Simulation summary

compound, space group, theory, result, expt.
rhombohedral alite (tricalcium silicate), -, DFT (PBEsol), calculated widest gap near the Fermi level 3.275 eV; calculated gap between filled and empty levels 3.275 eV, -
CdMnTe2, No. 8, PBEsol0, calculated widest gap near the Fermi level 2.735 eV; calculated gap between filled and empty levels 2.735 eV; largest spin moment on one atom 4.423 μB, "CdMnTe2 (alloy, F-43m): band gap = 2.2 eV (293 K, optical absorption edge)"